Q: What does PBE+D3(BJ) give for ordered MoSe1.25Te0.75 in P3m1 (+1.2% isotropic strain within the (0001) plane)?
A: The volume is 21.6 Å³ per atom.

Task: estimate the PBE result for Ge2ZrO6 in Immm.
Answer: mean electron effective mass 0.23 electron masses

Task: estimate the PBEsol result for LiCs2SbBr6 in P4/mmm.
Answer: lattice constant a 5.502 Å, lattice constant c 11.35 Å, density 4.222 g/cm³ and mean distance to the nearest neighbour 2.909 Å

Task: estimate the AM05 result for AuScF4 in Cmmm (remark: doubtful).
Answer: hole mass (harmonic mean over directions) 2.221 m_e

Q: What does r2SCAN give for ordered In0.5Ga0.5As in Fdd2?
A: The energy relative to the Pmn21 order is -6.997 meV/atom.

Task: estimate the r2SCAN result for the lithium chromium gallium oxide LiCr2Ga3O8 in R3m.
Answer: largest spin moment on one atom 2.920 μB

Q: What does revPBE give for Y3AgS3TeSe in P-6 (remark: doubtful: it includes the strain energy of another functional's geometry)?
A: The formation energy is -1.23 eV per atom.

Q: What does PBE give for Ba3HfTi2O9 in Cmm2?
A: The mean electron effective mass is 0.64 electron masses.

Task: estimate the LDA result for intermetallic Mn2FeCo in Pmmm (+1% isotropic strain within the (001) plane).
Answer: longest distance from Fe to its first shell of neighbours 2.780 Å and strain normal to the (001) plane -0.752 %

In the lab, TiCl4 (P21/c) shows a volume of 29.62 Å³/atom (150 K, diffraction).
Task: estimate the PBE+D3(BJ) result for the titanium chloride TiCl4 in C2/c (remark: doubtful).
Answer: volume 25.0 Å³ per atom

Task: estimate the LDA result for ordered In1.5Al0.5O3 in R-3 (R3 ordering, 12% unlike pairs) (remark: doubtful: it includes the strain energy of another functional's geometry).
Answer: energy relative to the R3 order with 50% unlike pairs 25.97 meV/atom

Task: estimate the r2SCAN result for Ge2SiN4 in I-42d (-0.75% biaxial strain in the (100) plane).
Answer: volume 10.6 Å³ per atom

Task: estimate the SCAN result for CSiO4 in P-3m1.
Answer: calculated band gap 2.41 eV

Q: What does PET-MAD-S 1.6 (machine-learned potential) give for intermetallic Hf7Nb2 in P-6m2?
A: The formation energy is 0.06 eV per atom.

Task: estimate the PET-MAD-S 1.6 (machine-learned potential) result for Au4PF in P-43m (remark: doubtful: the cell is unstable against strain in DFT).
Answer: elastic constant C11 61.62 GPa, elastic constant C12 66.77 GPa and elastic constant C44 -10.44 GPa

Q: What does HSE06@PBE give for the silver indium iodide AgInI2 in I4/mcm (+2% isotropic strain within the (110) plane)?
A: The calculated smallest direct gap is 1.447 eV.

Q: What does PBEsol give for ZrGe2SiO8 in C2/m?
A: The density is 5.564 g/cm³, the mean distance to the nearest neighbour is 1.849 Å, the lattice constant a is 8.776 Å, the lattice constant b is 5.952 Å, the lattice constant c is 4.488 Å and the β of the conventional cell is 91.97 °.

In experiments on unstrained BN (phase not stated), the band gap is 6.4 eV (300 K, indirect).
Q: What does GW (G0W0@PBE) give for wurtzite BN (biaxially strained by +3% in the (0001) plane, cell otherwise fixed)?
A: The calculated band gap is 6.93 eV.

Q: What does HSE06@PBE give for the strontium aluminum tantalum oxide Sr2AlTaO6 in I4/m?
A: The calculated smallest direct gap is 5.519 eV.

Task: estimate the PBEsol result for the titanium nickel silicide TiNiSi2 in P4/mmm.
Answer: elastic constant C33 281.2 GPa and elastic constant C44 54.02 GPa

Q: What does rVV10 give for WO2 in P63/mmc?
A: The elastic constant C13 is 14.75 GPa, the elastic constant C33 is 67.98 GPa, the elastic constant C44 is 12.12 GPa and the Poisson's ratio (Hill average) is 0.269.

Task: estimate the PBE result for the scandium aluminum oxide ScAlO3 in Cm (-1% isotropic strain within the (100) plane).
Answer: energy relative to the unstrained cell 1.682 meV/atom and mean in-plane stress, positive in tension -2.122 GPa

Task: estimate the r²SCAN+rVV10 result for NbTiSiGe in Pmm2.
Answer: calculated band gap 0.00 eV

Task: estimate the BLYP result for a 2D form of Sb2S3 (uniaxial ε = +0.8% along the shortest lattice translation).
Answer: electron affinity 4.96 eV